DFT results

* LaGdCuO4 (Cmcm, no. 63): r2SCAN magnetization M 1.00 μB per atom
* KMgAs (P4/nmm), +1.5% biaxial strain in the (100) plane: PW91 E_strain 2.341 meV per atom, ⟨σ_∥⟩ (tension positive) 0.887 GPa
* Ga2PAs (Pmc21), +3.6% uniaxial strain along [010], other dimensions held: GFN1-xTB (tight binding) E_strain 9.830 meV per atom, uniaxial stress (tension positive) 3.667 GPa
* zirconium chloride (P2/c, no. 13): PET-MAD-S 1.6+D3(BJ) (machine-learned potential) volume 27.4 Å3/atom; vs experiment: volume = 27.82 Å³/atom (diffraction)
* Zn2CdPb (F-43m, no. 216): PET-OMat-S (machine-learned potential) (remark: without LO-TO splitting) highest optical phonon frequency at Γ 84 1/cm
* NbReS2Te2 (P-6m2, no. 187): PBE+D3(BJ) formation energy from the elements -0.56 eV atom⁻¹
* HfVO4 (P-4m2): PBE volume 10.4 Å3/atom
* In3NPAs (P3m1, no. 156): PBE volume 23.8 Å3/atom
* Hf2FeCo3 (P6_3/mmc, no. 194): PBE magnetization M 0.51 μB per atom
* HfWMo2N4 (P3m1, no. 156): MACE-MPA-0 (machine-learned potential) volume 10.6 Å3/atom
* CsLiTa2O6 (Fm-3m, no. 225), at 2.5 GPa: PBEsol lattice constant a 8.003 Å, density 7.745 g/cm^3, average nearest-neighbor distance 2.167 Å, average distance from the Cs site to its 12 nearest neighbors 2.830 Å
* AlAg (R-3m), on the lattice of AlCu: LDA density of states within about 0.2 eV of the Fermi energy 0.312 states/eV per atom
* Ge2Sn2SeTe3 (P4/mmm, no. 123): PW91 (remark: doubtful: it includes the strain energy of another functional's geometry) formation energy from the elements -0.18 eV atom⁻¹
* Ag4Cl3Br (P4/mmm, no. 123): PW91 (remark: doubtful: the gap is so narrow that the bands may be crossed or inverted) calculated smallest direct gap 0.266 eV
* HfSi5N8 (Pm, no. 6): GFN1-xTB (tight binding) lowest zone-centre optic mode frequency (negative when imaginary) 51.60 1/cm
* YAl3O6 (R3, no. 146): HSE06@PBE calculated band gap 6.71 eV
* MgCu2ZrO4 (P-6m2, no. 187): PET-OMat-S (machine-learned potential) B_0 128 GPa
* Mo2S3Te (Imm2, no. 44): PBE+D3(BJ) average electron effective mass 0.64 mₑ
* Pb2RuTaO6 (P4/mmm, no. 123), +2% uniaxial strain along [001]: MACE-MPA-0 (machine-learned potential) E_strain 2.727 meV per atom, uniaxial stress (tension positive) 3.175 GPa
* Mg6O5S (P2/m, no. 10): PBEsol (remark: without LO-TO splitting) highest optical phonon frequency at Γ 597 1/cm
* TaMoIr3Co3 (Amm2, no. 38): PBE (remark: doubtful: it includes the strain energy of another functional's geometry) formation energy from the elements -0.29 eV atom⁻¹
* Na2BiNbO6 (R3): PBEsol (remark: without LO-TO splitting) highest optical phonon frequency at Γ 783 1/cm
* AgFeO2 (Cmcm), +1% uniaxial strain along [100]: r²SCAN+rVV10 largest single-site spin moment (m_max) 3.899 Bohr magnetons
* rhombohedral BiAlO3 (R3c, no. 161), at 5 GPa: HSE06 calculated band gap 3.94 eV